DFT results

GGA-PBEsol run on CsK4CuO2S (P4/mmm) (remark: doubtful) finished: directionally averaged hole effective mass (harmonic mean) = 3.390 m0
HSE run on Pd3PtAg2S6 (P-3m1), at 16 GPa finished: average volume per atom = 16 A^3/atom
GGA-PBEsol run on ZrRh2Cu (Fm-3m), on the lattice of NbRh2Cu finished: theoretical band gap E_g = 0.0 eV
HSE run on MgZr4Cu (P4/mmm) finished: DOS within ~0.2 eV of E_F = 0.569 states/eV per atom
PET-MAD-S 1.6 (machine-learned potential) run on AlB2-type ZrB2 (P6/mmm), +1.5% shear strain between [0001] and [1-100] finished: wavenumber of the lowest-lying optical phonon at the Brillouin zone centre (negative if imaginary) = 415.6 cm^-1
revM11 run on PtZnF6 (R-3), on the lattice of PtHgF6 finished: theoretical band gap E_g = 10.0 eV
GGA-PBEsol run on V6AgNi (Pm-3) finished: average volume per atom = 13 A^3/atom
r²SCAN run on Sr4SeTeS2 (Cmmm) finished: average volume per atom = 31 A^3/atom
PET-OMAD-S (machine-learned potential) run on Pb3ZnSTe3 (R3m) finished: K_0 = 47 GPa
GGA-PBEsol run on ScPtP (P-6m2) finished: Debye temperature from elastic constants = 296.5 K
r²SCAN+SOC run on AgInTe2 (P3m1) (remark: doubtful: it includes the strain energy of another functional's geometry) finished: enthalpy of formation = -0.3 eV per atom [expt.: AgInTe2 (I-42d): formation enthalpy = -123 kJ/mol]
GGA-PBEsol run on B6Ge (R-3m) finished: wavenumber of the lowest-lying optical phonon at the Brillouin zone centre (negative if imaginary) = 130.2 cm^-1
HSE run on Ta4AlSi (I422) finished: K_0 = 212 GPa
r²SCAN50 run on Li2HgSiSe4 (I-42m) finished: theoretical minimum direct band gap = 4.619 eV
r²SCAN run on KNa2Au3P2 (R-3m) finished: theoretical band gap E_g = 0.6 eV
GGA-PBEsol run on Fe3Rh (Pm-3m) (remark: not the ground state) finished: average volume per atom = 11 A^3/atom
r²SCAN50 run on Cs2YbCl4 (I4/mmm), -0.75% biaxial strain in the (001) plane finished: theoretical band gap E_g = 6.9 eV
r²SCAN run on Ni2Ag5 (C2/m) (remark: without LO-TO splitting) finished: highest-frequency Γ mode without LO–TO splitting = 195 cm^-1
PET-OMAD-S (machine-learned potential) run on Ta2Si (I4/mcm), -3% biaxial strain in the (001) plane finished: wavenumber of the lowest-lying optical phonon at the Brillouin zone centre (negative if imaginary) = 69.59 cm^-1
PET-OMat-S (machine-learned potential) run on SrRuIrGa2 (I-4m2) finished: average volume per atom = 20 A^3/atom
B3LYP run on Y5InN6 (P2/m) finished: average volume per atom = 15 A^3/atom
DD-r²SCANH run on In3AlS6 (Cm) finished: theoretical minimum direct band gap = 2.246 eV
HSE run on Na3MnH6 (R-3), -3.6% biaxial strain in the (11-20) plane finished: largest atomic spin magnetic moment = 1.715 μB, energy relative to the unstrained structure = 6.727 meV/atom, average in-plane stress (tensile positive) = -2.854 GPa
PET-MAD-S 1.6 (machine-learned potential) run on BaSe3 (P-421m), +1.2% uniaxial strain along [100] finished: κ_l,avg (300 K) = 0.858 W/m-K, basal-plane (⊥ c) lattice thermal conductivity at T = 300 K = 0.862 W/m-K, κ_L along the c axis at 300 K = 0.850 W/m-K, mean κ_lat of the monoisotopic crystal at T = 300 K = 0.860 W/m-K [expt.: unstrained BaSe3 (P-421m): thermal conductivity = 1.07 W/(m K) (polycrystal, 295 K, total thermal conductivity of a semiconductor)]
GGA-PBEsol run on Mo2AuC (P63/mmc) (remark: without LO-TO splitting) finished: highest-frequency Γ mode without LO–TO splitting = 664 cm^-1
r²SCAN run on CsAg2RhF6 (R-3), +0.8% uniaxial strain along [11-20] (remark: without LO-TO splitting) finished: highest-frequency Γ mode without LO–TO splitting = 515 cm^-1
r²SCAN run on K2CdSnO4 (I-4) finished: average volume per atom = 18 A^3/atom
MACE-MPA-0 (machine-learned potential) run on LiZrPtIn (F-43m), -1% biaxial strain in the (001) plane finished: energy relative to the unstrained structure = 1.818 meV/atom, average in-plane stress (tensile positive) = -1.661 GPa
HSE run on Ge2LaNbO6 (R3) finished: electron effective mass m* = 2.71 m0
PET-MAD-S 1.6 (machine-learned potential) run on BaZnOTe (P3m1) finished: K_0 = 48 GPa
HSE run on MgZrTeO6 (P312), +2% biaxial strain in the (11-20) plane finished: out-of-plane strain ε_⊥ for the (11-20) orientation = -1.468 %
HSE run on Ca6Te2S3Se (C2) finished: theoretical band gap E_g = 2.6 eV